Within DFT-LDA, ScRhPt2 (space group P4/mmm) is found to have a density of states within about 0.2 eV of the Fermi level of 0.789 states/eV per atom and a mean Fermi velocity of 4.438 10⁵ m/s.
ZrWS4 (space group Cm, No. 8) was studied in DFT-LDA, where its calculated band gap equals 0.00 eV.
SrPtBi2 (space group Cmmm, No. 65) was studied in PET-OMAD-S (machine-learned potential), where its volume equals 29.4 Å³ per atom.
Ca3Pb6BiSb2 (space group C2/m, No. 12) was studied in HSE06 hybrid DFT, where its volume equals 29.7 Å³ per atom.
B2NP (space group I-42d) (+2% uniaxial strain along [100]) was studied in vdW-DF-cx, where its volume equals 8.8 Å³ per atom.
SrPd2Al3 (space group P6/mmm) was studied in r2SCAN meta-GGA, where its density of states within about 0.2 eV of the Fermi level equals 0.554 states/eV per atom.
Within r2SCAN meta-GGA, La3As2Bi (space group P-3m1, No. 164) is found to have a volume of 32.0 Å³ per atom.
Within r2SCAN meta-GGA, Ta3Mo2 (space group R-3m, No. 166) is found to have a density of states within about 0.2 eV of the Fermi level of 0.741 states/eV per atom, a Drude plasma energy (mean over directions) of 5.643 eV, a Drude plasma energy (along c) of 5.564 eV, a resistivity times mean free path, ρλ (mean over directions) of 9.378 10⁻¹⁶ Ω m², a resistivity times mean free path, ρλ (in the basal plane) of 8.905 10⁻¹⁶ Ω m² and a resistivity times mean free path, ρλ (along c) of 10.49 10⁻¹⁶ Ω m².
CdSnSeO6 (space group P312, No. 149) was studied in evGW0@r2SCAN, where its calculated band gap equals 3.40 eV.
Within r2SCAN meta-GGA, KCaYF6 (space group P-6, No. 174) is found to have a volume of 13.2 Å³ per atom.
BeZn5O6 (space group P31m, No. 157) was studied in DFT (PBEsol) (remark: doubtful), where its mean electronic relative permittivity equals 4.534, its mean lattice thermal conductivity at 300 K equals 18.80 W/(m K), its lattice thermal conductivity across the c axis at 300 K equals 17.84 W/(m K), its lattice thermal conductivity along the c axis at 300 K equals 20.72 W/(m K), its mean lattice thermal conductivity at 300 K with a single isotope of each element equals 20.02 W/(m K) and its long-wavelength refractive index (mean over directions) equals 2.129.
WOCl4 (space group I4, No. 79) (-0.5% biaxial strain in the (001) plane) was studied in r2SCAN+rVV10, where its lattice constant a equals 8.386 Å, its lattice constant c equals 3.905 Å, its density equals 4.131 g/cm³, its mean distance to the nearest neighbour equals 2.105 Å, its shortest distance from Cl to its first shell of neighbours equals 2.291 Å and its longest distance from Cl to its first shell of neighbours equals 2.291 Å. Experimentally, unstrained WOCl4 (I4) has a = 8.48, c = 3.99 Å. Experimentally, unstrained WOCl4 (tetragonal, I4) has a density of 3.95 g/cm³.
LaFBrI (space group R3m) was studied in rVV10, where its shear modulus (Hill average) equals 14.11 GPa, its Young's modulus (Hill average) equals 36.60 GPa, its elastic constant C11 equals 82.50 GPa, its elastic constant C12 equals 36.56 GPa and its elastic constant C13 equals 11.58 GPa.
Cr3Ga (space group Fm-3m, No. 225) was studied in MACE-MPA-0 (machine-learned potential), where its volume equals 12.6 Å³ per atom. Experiment gives Cr3Ga (Pm-3n) a volume of 12.58 Å³/atom (diffraction).
BaLiN (space group I4mm) was studied in revM11, where its calculated smallest direct gap equals 6.704 eV.
Within DFT (PBEsol), Cd2Sn2P3Sb (space group C2, No. 5) (+3% biaxial strain in the (010) plane) is found to have a lowest optical phonon at the zone centre (negative if imaginary) of 49.24 cm⁻¹.
Rb2AuH5 (space group I4mm, No. 107) was studied in DFT (PBEsol) (remark: without LO-TO splitting), where its highest zone-center phonon frequency equals 2035 cm⁻¹.
Within r2SCAN meta-GGA, Rb2ZnO2 (space group Ibam, No. 72) (on the lattice of K2ZnO2) is found to have a lowest optical phonon at the zone centre (negative if imaginary) of 56.92 cm⁻¹, a mean electronic relative permittivity of 3.314 and a long-wavelength refractive index (mean over directions) of 1.820.
omega-Mo was studied in SevenNet-0 (machine-learned potential), where its lowest optical phonon at the zone centre (negative if imaginary) equals -113.0 cm⁻¹.
Within r2SCAN+rVV10, Rb2Mg2SbBi (space group P4mm, No. 99) is found to have a mean electron effective mass of 0.12 electron masses.
Within HSE06 hybrid DFT, MnPd2PtO6 (space group Cmmm, No. 65) is found to have a volume of 11.1 Å³ per atom.
Within MS1, MgPtSi (space group F-43m, No. 216) is found to have a volume of 17.3 Å³ per atom.
Within r2SCAN meta-GGA, Mg6GeO8 (space group Fm-3m, No. 225) is found to have a mean electron effective mass of 0.38 electron masses.
Within HSE06 hybrid DFT, Rb2K2Sr3CaSb4 (space group Fmm2, No. 42) is found to have a calculated smallest direct gap of 1.915 eV.
Within MACE-MPA-0 (machine-learned potential), In2Al2P3As (space group R3m, No. 160) is found to have a volume of 24.1 Å³ per atom.
Within PBE0, MgTa2O6 (space group Imm2, No. 44) is found to have a volume of 12.0 Å³ per atom. When MgTa2O6 (P42/mnm) is measured, the volume is 11.38 Å³/atom (diffraction).
Within HSE06 hybrid DFT, MgTiN2 (space group R-3m, No. 166) (+1% biaxial strain in the (0001) plane) is found to have a calculated smallest direct gap of 2.561 eV, an energy relative to the unstrained cell of 3.111 meV/atom and a mean in-plane stress, positive in tension of 5.765 GPa.
BaRhSi2 (space group R-3m, No. 166) was studied in HSE06 hybrid DFT, where its density of states within about 0.2 eV of the Fermi level equals 0.561 states/eV per atom and its mean Fermi velocity equals 5.070 10⁵ m/s.
BaAu2 (space group P6/mmm, No. 191) was studied in r2SCAN+SOC, where its volume equals 28.2 Å³ per atom. Experimentally, it has a volume of 27.44 Å³/atom (diffraction).
Within DFT (PBEsol), Pd5PtAg2 (space group Immm, No. 71) is found to have a density of states within about 0.4 eV of the Fermi level of 1.042 states/eV per atom, a shear modulus (Hill average) of 65.92 GPa, a Young's modulus (Hill average) of 177.5 GPa, a highest zone-centre vibration of the computed cell of 232.2 cm⁻¹, an energy of mixing from Pd3Ag and Pt3Ag in the Cmmm structure of -17.14 meV/atom and a Poisson's ratio (Hill average) of 0.346.
Within r2SCAN+SOC, LaScCu2Ga2 (space group P-3m1, No. 164) (at 3 GPa) is found to have a volume of 18.7 Å³ per atom.
Within HSEsol, Mg3ZnS2Se2 (space group R3m) is found to have a calculated smallest direct gap of 3.040 eV.